Computed values

WO₃ [P4̄2₁m] was studied in DFT-r2SCAN, where its volume equals 14.0 Å3/atom. Experiment gives WO3 (P21/c) a volume of 13.22 Å³/atom (diffraction).
GaInO₃ [R3c] (+3% (0001) biaxial strain) was studied in CHGNet 0.3.0+D3(BJ) (machine-learned potential), where its E_strain equals 19.24 meV per atom and its mean biaxial stress (tension positive) equals 9.063 GPa.
Within B3LYP, GeSiO₄ [P2₁2₁2] is found to have a calculated direct gap E_g,dir of 5.049 eV.
Within Stillinger-Weber (force field), HgCd₃S₂Se₂ [P3m1] (+1% (0001) biaxial strain) is found to have an E_strain of 1.954 meV per atom and a mean biaxial stress (tension positive) of 1.172 GPa.
Within WC, Cd₂Mn₂O₇ [Fd3̄m] is found to have a formation enthalpy of -1.44 eV per atom.
Within DFT-PBEsol, KCuWCl₆ [F4̄3m] (in the KNaWCl₆ lattice) is found to have a density of states N(E) averaged over approximately E_F ± 0.2 eV of 0.728 states/eV per atom.
ZnHgI₄ [P4̄m2] (under uniaxial strain of -2.4% in the [100] direction) was studied in SevenNet-0+D3(BJ) (machine-learned potential), where its E_strain equals 1.699 meV per atom and its stress along the uniaxial loading direction (positive for tension) equals -0.599 GPa.
Ta3AlC2 [P63/mmc] was studied in DFT-PBE, where its density of states N(E) averaged over approximately E_F ± 0.4 eV equals 0.203 states/eV per atom.
orthorhombic MgSiN₂ [Pna2₁] (+1.2% (010) biaxial strain) was studied in DFT-PBEsol, where its a equals 5.339 Å, its unit-cell edge length b equals 6.407 Å, its length of lattice vector c equals 5.054 Å, its ρ equals 3.089 g/cm3, its nearest-neighbor distance averaged over all atoms equals 1.832 Å and its minimum first-shell distance around Si equals 1.742 Å. In the lab, MgSiN2 (Pna21) shows a = 5.272, b = 6.473, c = 4.986 Å (300 K, time-of-flight neutron powder diffraction, on the paper's own axes). In the lab, unstrained MgSiN2 (Pna21) shows a density of 3140 kg/m³ (ceramic, 300 K).
Within B3PW91, Ba₂SeS [P4/mmm] is found to have a calculated VBM–CBM gap of 3.33 eV.
AlBAs2 [I212121] (-3% uniaxial strain along [001], other dimensions held) was studied in LAK, where its hole effective mass m_h* harmonically averaged over directions equals 0.274 m_0.
Na₂CuNbO₄ [P6̄m2] (under an applied pressure of 1.5 GPa) was studied in DFT-PBE, where its volume equals 13.5 Å3/atom.
Within DFT-PBEsol, Nb₃VO₈ [Cmmm] (remark: not the ground state; doubtful: differences from other cells or methods may come from unequal k-meshes, smearings or other settings) is found to have a highest spin magnetic moment among all atomic sites of 1.435 μ_B.
Within RPBE, YRu₄Al₈ [I4/mmm] is found to have a density of states N(E) averaged over approximately E_F ± 0.4 eV of 0.715 states/eV per atom.
ScY₂AlO₆ [R3] was studied in DFT (LDA) (remark: doubtful: it includes the strain energy of another functional's geometry), where its formation enthalpy equals -3.67 eV per atom.
Within r2SCAN+rVV10, MgMnF₄ [P4/mmm] is found to have a total magnetic moment per atom of 0.83 μB/atom.
ZrTiCu₂ [P4mm] (+0.5% (001) biaxial strain) was studied in DFT-PBEsol, where its (001) out-of-plane strain equals -0.815 %.
ZnBi [Pbca] (+1.6% (001) biaxial strain) was studied in SevenNet-l3i5 (machine-learned potential), where its volume equals 28.7 Å3/atom. In the lab, unstrained ZnBi (P63mc) shows a volume of 33.44 Å³/atom (diffraction).
Within DFT-PBEsol, Ba₂SrSeO₆ [R3̄] (in the Ba₂SrTeO₆ lattice) (remark: doubtful) is found to have a nearest-neighbor distance averaged over all atoms of 2.121 Å.
Within DFT-PBE, ZrHfN2 [P-6m2] (remark: without LO-TO splitting) is found to have a top zone-centre optical mode of 630 cm^-1.
Within DFT-PBE, Sr₃HfTi₂O₉ [P4/mmm] (+6.75% shear deformation between [100] and [001]) (remark: doubtful: the cell may not be fully relaxed) is found to have an E_strain of 17.64 meV per atom.
FeCdO₄ [Imma] (under an applied pressure of 9 GPa) was studied in DFT-PBEsol, where its total magnetic moment per atom equals 0.33 μB/atom.
Within r2SCANh, 3C-AlN is found to have a calculated VBM–CBM gap of 4.63 eV. Experimentally, it has a band gap of 5.34 eV (zincblende).
A free-standing 2D crystal of CoCl₂ (+3.6% equibiaxial in-plane strain) was studied in RPBE, where its total magnetic moment per atom equals 1.00 μB/atom.
V6AlSb [Pm-3] (+1.5% biaxial strain in the (111) plane) was studied in PET-OMat-S (machine-learned potential), where its E_strain equals 2.282 meV per atom and its mean biaxial stress (tension positive) equals 1.941 GPa.
KLaZr₂O₆ [P4/mmm] was studied in DFT-PBEsol, where its ρ equals 5.446 g/cm3, its nearest-neighbor distance averaged over all atoms equals 2.217 Å, its a equals 4.093 Å, its length of lattice vector c equals 8.306 Å and its ⟨d⟩ from the Zr site to its 6 NNs equals 2.072 Å.
FePt [Pm3̄m] was studied in LAK (remark: not the ground state), where its density of states N(E) averaged over approximately E_F ± 0.2 eV equals 1.131 states/eV per atom, its average Fermi velocity equals 3.887 10⁵ m/s, its DOS spin polarization near E_F equals -74.27 % and its highest spin magnetic moment among all atomic sites equals 3.338 μ_B. Experiment gives FePt (CuAuI type, P4/mmm) an ordered moment of 2.8 μB (for Fe, 300 K, atomically ordered).
MnPSe₃ [R3̄] (under an applied pressure of 8 GPa) was studied in DFT-HSE06, where its calculated VBM–CBM gap equals 1.42 eV. When MnPSe3 (R-3) at ambient pressure is measured, the band gap is 2.5 eV.
InPGe [P6₃/mmc] was studied in r2SCAN+SOC (remark: doubtful: it relaxed to a cell whose proportions differ from the given one's by over 8%), where its density of states N(E) averaged over approximately E_F ± 0.2 eV equals 0.408 states/eV per atom.
HfZr₂O₆ [C2] (under uniaxial strain of -2.4% in the [100] direction) was studied in DFT-PBEsol, where its longest O–neighbour distance in the first coordination sphere equals 1.959 Å and its ⟨ε_⊥⟩ equals 0.907 %.
monoclinic BaBiO₃ [C2/m] (+2% (100) biaxial strain) was studied in PBE+D3(BJ), where its volume equals 17.7 Å3/atom. Experiment gives unstrained BaBiO3 (C2/m) a volume of 16.35 Å³/atom (diffraction).
InGaPAs [P3m1] (+1.2% biaxial strain in the (0001) plane) was studied in DFT-r2SCAN, where its volume equals 24.7 Å3/atom.